DFT results

With DFT (PBEsol), we obtain for Hf4MnCu intermetallic (P4/mmm) (-0.5% uniaxial strain along [100]) a volume of 17.7 Å³ per atom.

Calculations on YCu2GeP (I4mm) with DFT (r2SCAN) yield a volume of 15.9 Å³ per atom.

With WC, we obtain for MoMnFeZn (F-43m) a volume of 12.1 Å³ per atom.

Calculations on AlB2-type TiB2 (P6/mmm) with PET-OMat-S (machine-learned potential) yield a volume of 8.6 Å³ per atom. As measured, TiB2 (P6/mmm) has a volume of 8.59 Å³/atom (diffraction).

With DFT (r2SCAN), we obtain for CaSn2O5 (calcium tin oxide) (C2/c) a volume of 14.1 Å³ per atom.

Calculations on Cu7Pb (I4/mmm) with HISS (remark: doubtful: it relaxed to a cell whose proportions differ from the given one's by over 8%) yield a volume of 13.6 Å³ per atom.

Calculations on In6PAs5 (C222) with SOGGA11 yield a volume of 28.5 Å³ per atom.

With DFT (r2SCAN), we obtain for NiVO4 (nickel vanadium oxide) (Imma) (-1.2% biaxial strain in the (001) plane) a volume of 9.6 Å³ per atom.

Calculations on GeSe (P6_3/mmc) with DFT (PBEsol) yield a volume of 21.9 Å³ per atom. Experiment gives GeSe (Pnma) a volume of 22.57 Å³/atom (diffraction).

With rVV10, we obtain for C2H6N4Se2 (P2_1/c) (at 1.5 GPa) a volume of 10.7 Å³ per atom.

Calculations on TiAg intermetallic (Pm-3m) with MACE-MPA-0 (machine-learned potential) yield a volume of 17.8 Å³ per atom. In experiments on TiAg (P4/mmm), the volume is 17.17 Å³/atom (diffraction).

With r2SCAN+rVV10, we obtain for TaCo3 intermetallic (Pmmn) a volume of 12.1 Å³ per atom. Experimentally, TaCo3 (Pm-3m) has a volume of 12.36 Å³/atom (diffraction).

Calculations on Hf2SSe3 (Pm) with rev-vdW-DF2 yield a volume of 24.2 Å³ per atom.

Calculations on BaSrSc2F10 (barium strontium scandium fluoride) (C2) with hybrid DFT (HSE06) yield a volume of 18.2 Å³ per atom.

With DFT (PBEsol), we obtain for antiperovskite Sc3InN (Pm-3m) (at 6 GPa) a volume of 16.4 Å³ per atom. When Sc3InN (Pm-3m) at ambient pressure is measured, the volume is 17.60 Å³/atom (diffraction).

Calculations on Co2WAl3 intermetallic (P-4m2) with DFT (r2SCAN) yield a volume of 15.0 Å³ per atom.

Calculations on BaCa4Bi2O2 (barium calcium bismuth oxide) (Pmm2) with DFT (PBEsol) yield a volume of 25.7 Å³ per atom.

With rVV10, we obtain for Nb2WReS8 (niobium tungsten rhenium sulfide) (Amm2) a volume of 19.0 Å³ per atom.

Calculations on Pb3Zn3S2Se4 (P3m1) with hybrid DFT (HSE06) yield a volume of 28.9 Å³ per atom.

Calculations on Sr2PtAl (R3m) (+2.4% biaxial strain in the (0001) plane) with hybrid DFT (HSE06) yield a volume of 35.2 Å³ per atom.

With DFT (PBEsol), we obtain for HfTa4MoSi4 (P4/m) a volume of 15.5 Å³ per atom.

With BEEF-vdW, we obtain for URhSb (F-43m) a volume of 23.9 Å³ per atom.

Calculations on Zn2P2O7 (P2_1/c) with PET-OMat-S (machine-learned potential) yield a volume of 11.7 Å³ per atom. As measured, Zn2P2O7 (C2/c) has a volume of 10.96 Å³/atom (diffraction).

Calculations on Mg6TeSe5 (C2/m) with PET-OMat-S (machine-learned potential) yield a volume of 21.9 Å³ per atom.

With hybrid DFT (HSE06), we obtain for BaSrSTe (R3m) a volume of 35.0 Å³ per atom.

Calculations on CH6N4O4 (P2_1/c) (at 8 GPa) with HSE06+D3 yield a volume of 7.1 Å³ per atom. Experimentally, CH6N4O4 (P21/c) at ambient pressure has a volume of 9.09 Å³/atom (296 K, diffraction).

With DFT (r2SCAN), we obtain for In3Bi3Te5Se (Cm) a volume of 34.6 Å³ per atom.

Calculations on Sr3RuFe2O9 (strontium ruthenium iron oxide) (P-3m1) (+0.5% biaxial strain in the (11-20) plane) with DFT (r2SCAN) yield a volume of 11.9 Å³ per atom.

With PET-OMAD-S (machine-learned potential), we obtain for In6O (R-3m) a volume of 30.5 Å³ per atom.

With DFT (r2SCAN), we obtain for AlCo5Ni4 intermetallic (P3m1) a volume of 10.9 Å³ per atom.

Calculations on Y2Ir2Co intermetallic (Immm) (at 5 GPa) with PET-OMat-S (machine-learned potential) yield a volume of 18.8 Å³ per atom.

Calculations on SnTi3C2Se2 (P3m1) (at 4 GPa) with N12 yield a volume of 14.1 Å³ per atom.